{"formula": "α-quartz SiO2", "sg": "P3121", "xc": "non-SCC DFTB (tight binding)", "mean atomic volume [A^3/atom]": 12.3, "observed": "volume = 12.58 Å³/atom (diffraction)"}
{"formula": "InAlSn2O6", "sg": "R3, rhombohedral", "xc": "PET-OMat-S+D3(BJ) (machine-learned potential)", "mean atomic volume [A^3/atom]": 12.5}
{"formula": "GeC5Si2", "sg": "Cm, monoclinic", "case": "+2% uniaxial deformation along [100]", "xc": "DFT-PBE", "mean atomic volume [A^3/atom]": 9.8}
{"formula": "Mn2NiAuBi2", "sg": "R3m, rhombohedral", "xc": "PET-OMat-S (machine-learned potential)", "mean atomic volume [A^3/atom]": 21.4}
{"formula": "rock salt GaP", "sg": "Fm-3m, cubic", "xc": "MS2", "mean atomic volume [A^3/atom]": 16.8, "observed": "GaP (F-43m): volume = 20.24 Å³/atom (diffraction)"}
{"formula": "RuNiGe4", "sg": "R-3m, rhombohedral", "case": "(10-10)-plane biaxial strain: +1%", "xc": "DFT-r2SCAN", "mean atomic volume [A^3/atom]": 16.1}
{"formula": "Li2ScTaRh4", "sg": "R-3m, rhombohedral", "xc": "DFT-PBE", "mean atomic volume [A^3/atom]": 14.6}
{"formula": "TaNb3As2P2", "sg": "Cm", "case": "-0.5% biaxial strain in the (001) plane", "xc": "MACE-MPA-0 (machine-learned potential)", "mean atomic volume [A^3/atom]": 16.4}
{"formula": "Na6CSe", "sg": "R-3m, rhombohedral", "xc": "AM05", "mean atomic volume [A^3/atom]": 27.2}
{"formula": "InGa5N6", "sg": "Cm, monoclinic", "xc": "DFT-PBEsol", "mean atomic volume [A^3/atom]": 12.0}
{"formula": "half-Heusler ZrCoBi", "xc": "DFT-r2SCAN", "mean atomic volume [A^3/atom]": 19.7}
{"formula": "CsRbFe4As4", "sg": "Cmmm, orthorhombic", "case": "(100)-plane biaxial strain: -1.2%", "xc": "DFT-PBE", "mean atomic volume [A^3/atom]": 21.1}
{"formula": "BaSrTi2O6", "sg": "P4/mmm, tetragonal", "case": "pressurized to 1.5 GPa", "xc": "rev-vdW-DF2", "mean atomic volume [A^3/atom]": 12.4}
{"formula": "Bi4Sb2Te9", "sg": "C2/m", "case": "-1.5% uniaxial strain along [010]", "xc": "PBE+D3(BJ)", "mean atomic volume [A^3/atom]": 32.8}
{"formula": "GeC7", "sg": "P-43m, cubic", "case": "(001)-plane biaxial strain: -1%", "xc": "DFT-r2SCAN", "mean atomic volume [A^3/atom]": 7.0}
{"formula": "Na2TaNbO6", "sg": "R3, rhombohedral", "case": "(0001)-plane biaxial strain: -1.5%", "xc": "PET-OMat-S (machine-learned potential)", "mean atomic volume [A^3/atom]": 13.2}
{"formula": "clinopyroxene MgGeO3", "sg": "C2/c, monoclinic", "case": "+3.6% uniaxial deformation along [001]", "xc": "PET-MAD-S 1.6 (machine-learned potential)", "mean atomic volume [A^3/atom]": 11.1, "observed": "unstrained MgGeO3 (C2/c): volume = 10.88 Å³/atom (293 K, diffraction)"}
{"formula": "AuBiSe2", "sg": "R-3m", "xc": "PET-OMat-S (machine-learned potential)", "mean atomic volume [A^3/atom]": 24.7}
{"formula": "HfSi2CGe2", "sg": "P3m1", "xc": "SevenNet-l3i5 (machine-learned potential)", "mean atomic volume [A^3/atom]": 17.1}
{"formula": "Ag2Se", "sg": "Fm-3m", "xc": "DFT-PBEsol", "mean atomic volume [A^3/atom]": 21.5, "observed": "Ag2Se (P212121): volume = 19.80 Å³/atom (diffraction)"}
{"formula": "InGaTiAs3", "sg": "P3m1, trigonal", "xc": "DFT-PBE", "mean atomic volume [A^3/atom]": 26.1}
{"formula": "HfNBr", "sg": "Pmmn, orthorhombic", "case": "pressurized to 2 GPa", "xc": "PBE+D3(BJ)", "mean atomic volume [A^3/atom]": 19.9, "observed": "HfNBr (Pmmn) at ambient pressure: volume = 21.12 Å³/atom (diffraction)"}
{"formula": "Au2ScGaO4", "sg": "P-3m1, trigonal", "xc": "r²SCAN+D3(BJ)", "mean atomic volume [A^3/atom]": 12.8}
{"formula": "InAlP2", "sg": "P3m1, trigonal", "xc": "DFT (LDA)", "mean atomic volume [A^3/atom]": 22.2}
{"formula": "Pb6S3SeTe2", "sg": "C2/m, monoclinic", "xc": "DFT (LDA)", "mean atomic volume [A^3/atom]": 27.3}
{"formula": "SiGe3O8", "sg": "Immm", "xc": "rigid-ion Morse (force field)", "mean atomic volume [A^3/atom]": 9.1}
{"formula": "WSSe", "sg": "P-3m1", "xc": "GFN1-xTB (tight binding)", "mean atomic volume [A^3/atom]": 17.9}
{"formula": "Co2Pt2SiGe", "sg": "P-6m2, hexagonal", "xc": "DFT-PBEsol", "mean atomic volume [A^3/atom]": 13.0}
{"formula": "MgO", "sg": "Fm-3m", "case": "at 20 GPa", "xc": "rigid-ion Morse (force field)", "mean atomic volume [A^3/atom]": 8.7, "observed": "MgO (Fm-3m) at ambient pressure: volume = 9.34 Å³/atom (300 K, diffraction)"}
{"formula": "ZrReSe4", "sg": "P-6m2, hexagonal", "case": "+0.8% uniaxial deformation along [11-20]", "xc": "PBE+D3(BJ)", "mean atomic volume [A^3/atom]": 21.9}
{"formula": "SnGe9", "sg": "Imm2, orthorhombic", "case": "+1.6% uniaxial deformation along [001]", "xc": "DFT-PBEsol", "mean atomic volume [A^3/atom]": 24.1}
{"formula": "SnGeO2", "sg": "Cmc21", "xc": "rev-vdW-DF2", "mean atomic volume [A^3/atom]": 16.5}